Formula	Space group	Case	Functional	Remark	Result	lab value
TiAu₄	Pnma	-0.75% (001) biaxial strain	HSE06 hybrid DFT	-	density of states within about 0.4 eV of the Fermi level 0.310 states/eV per atom; energy relative to the unstrained cell 1.570 meV/atom; mean in-plane stress, positive in tension -1.998 GPa	-
ordered Al₄.₅In₁.₅N	P3̄m1	with the lattice vectors of Sc₉In₃N₂	r2SCAN meta-GGA	-	density of states within about 0.4 eV of the Fermi level 0.342 states/eV per atom	-
ScMn₂Ga₅	I4/mmm	spin polarisation off	DFT (PBEsol)	-	density of states within about 0.4 eV of the Fermi level 1.100 states/eV per atom; energy relative to the ferromagnetic start 459.6 meV per Mn atom	-
HfNb3Pt8	Immm	-	LAK	-	density of states within about 0.4 eV of the Fermi level 0.347 states/eV per atom	-
Mg₂Ni₈ZnAu	P4̄m2	-	r2SCAN meta-GGA	-	density of states within about 0.4 eV of the Fermi level 0.912 states/eV per atom	-
PuIn₃	P4/mmm	+1.6% (001) biaxial strain	HSE06 hybrid DFT	not the ground state	density of states within about 0.4 eV of the Fermi level 0.412 states/eV per atom; largest spin moment on one atom 4.970 μB	-
Fe₁₀Si	C2/m	magnetic ordering: ferromagnetic	mBEEF	-	density of states within about 0.4 eV of the Fermi level 0.625 states/eV per atom; spin polarisation near the Fermi level -13.20 %; largest spin moment on one atom 2.463 μB	-
Sr3PbSn2O9	P-3m1	on the lattice of Ba3PbSn2O9	DFT (PBEsol)	-	density of states within about 0.4 eV of the Fermi level 0.262 states/eV per atom	-
CuInSbS₄	Imma	-	DFT (PBEsol)	-	density of states within about 0.4 eV of the Fermi level 0.293 states/eV per atom; shear modulus (Hill average) 27.82 GPa; Young's modulus (Hill average) 74.61 GPa; Poisson's ratio (Hill average) 0.341; longitudinal speed of sound in a polycrystal 4.860 km/s; transverse speed of sound in a polycrystal 2.387 km/s	-
pyrochlore Lu₂V₂O₇	-	magnetic ordering: ferromagnetic	r2SCAN meta-GGA	-	density of states within about 0.4 eV of the Fermi level 0.226 states/eV per atom; spin polarisation near the Fermi level 99.98 %; largest spin moment on one atom 1.012 μB	Lu2V2O7 (Fd-3m): ordered moment 0.97 μB (powder, for V, 5 K, SQUID saturation moment per V)
LaCeCu₂Si₂	P6̄m2	-	PBEsol+SOC	-	density of states within about 0.4 eV of the Fermi level 1.652 states/eV per atom; largest spin moment on one atom 0.453 μB; largest orbital moment on one atom, in size 0.228 μB	-
U₄Te₃O₄	I4/mmm	uniaxially strained by +1.5% along [001]	r2SCAN meta-GGA	doubtful	density of states within about 0.4 eV of the Fermi level 0.860 states/eV per atom; spin polarisation near the Fermi level 98.93 %	-